formula, symmetry, observed, theory, remark, result
TbMo6As2S6, R-3, -, DFT-r2SCAN, -, shear modulus 37 GPa; Young's modulus 97 GPa
ThScB4, P6/mmm, -, DFT-r2SCAN, -, phonon-limited resistivity at 300 K 14.1 μΩ cm
calcium magnesium silicide (CaMgSi), F-43m, -, r²SCAN+rVV10, without LO-TO splitting, highest zone-center phonon 280 cm⁻¹
NbHS2, P63/mmc, -, DFT-r2SCAN, -, volume 16.1 Å³ per atom
Li2Mg4Hf9N14, C2/m, -, r²SCAN+rVV10, -, share of sunlight that a flat surface absorbs 70 %; plasmonic quality −ε1/ε2 at 633 nm 0.00; reflectance at 633 nm 18 %; transmittance of daylight through a film 10 nm thick 68 %; contrast of the reflectance between polarisations at 633 nm 6 points; ratio of the second-greatest to the greatest of the three principal plasma energies 0.84
CuGe2P3, Imm2, CuGe2P3 (phase not stated): density = 4.318 g/cm³, DFT-r2SCAN, -, density 4.36 g/cm³; energy above competing phases -30 meV/atom; cohesive energy 3.77 eV/atom; states at Fermi level 0.03 per eV per atom
RbInW2O8, P-3m1, -, "at 0 K, the Pockels tensor", -, largest clamped Pockels coefficient r 0.00 pm/V; largest clamped n³r over the permittivity along the field 0.00 pm/V; clamped n³r in the best direction 0.0 pm/V
Nb3Mo3Al2, R32, -, r²SCAN+rVV10, -, magnetic moment 0.00 μB per atom
Na7InS3, P-3m1, -, r²SCAN+rVV10, -, width of the clear window above the lowest plasmon 0.07 eV; width of the hyperbolic range of photon energy 0.72 eV; chroma C* 25; lightness L* 52; redness a* 17; yellowness b* 18
K6ZnS4, P63mc, -, r²SCAN+rVV10, -, volume 28.2 Å³ per atom
sodium peroxide (Na2O2), P-62m, volume = 12.40 Å³/atom (diffraction), DFT-r2SCAN, -, volume 12.1 Å³ per atom
CsCd2AsI2, P-4m2, -, r²SCAN+rVV10, -, formation energy -0.83 eV per atom